First-principles data

At the r2SCAN meta-GGA level, Fe8Co3Ga intermetallic in P4/mmm shows a bulk modulus of 182 GPa.

According to r²SCAN+U, Sm2Gd2Cu2TiO10 in P21/c has a bulk modulus of 158 GPa.

At the r2SCAN meta-GGA level, Rb3Ca2W2O8(AsO4) in C2/c shows a bulk modulus of 45 GPa.

At the r2SCAN meta-GGA level, Rb2ZnAlAs2Br in I-4m2 shows a bulk modulus of 29 GPa.

According to r²SCAN+U, calcium tungsten oxide (Ca3WO6) in Pc has a bulk modulus of 123 GPa.

At the r²SCAN+rVV10 level, sodium lithium silver antimonide (NaLi3Ag2Sb2) in P-4m2 shows a bulk modulus of 50 GPa.

According to r2SCAN meta-GGA, aluminum zirconium nitride (AlZr6N4) in Cmcm has a bulk modulus of 189 GPa.

At the r2SCAN meta-GGA level, TaWB2 in Imma shows a bulk modulus of 329 GPa. In experiments on Ta0.5W0.5B (alloy, Cmcm), the bulk modulus is 337 GPa (radial X-ray diffraction in a diamond-anvil cell).